Computed values

According to DFT-HSE06, Sn replacing In (site 1 of 3) in Ti6TaIn5 (space group Cmmm) (10% Sn doping) has a D(E) averaged from about 0.4 eV below to about 0.4 eV above E_F of 0.664 states/eV per atom.

According to TPSS, WAs (space group Cmcm) has a D(E) averaged from about 0.4 eV below to about 0.4 eV above E_F of 0.559 states/eV per atom.

At the r2SCAN-L level, iron monoboride (space group Cmcm) shows a D(E) averaged from about 0.4 eV below to about 0.4 eV above E_F of 0.614 states/eV per atom, a spin polarisation of the electronic states near the Fermi level of -46.78 % and a maximum spin magnetic moment on a single atom of 1.755 Bohr magnetons. As measured, FeB (Pnma) has an ordered moment of 1.1 μB (for Fe, 4 K, magnetisation).

At the DFT-r2SCAN level, a neutral native La interstitial in La5CSe4 (space group I4) (40-atom supercell) shows a D(E) averaged from about 0.4 eV below to about 0.4 eV above E_F of 0.461 states/eV per atom.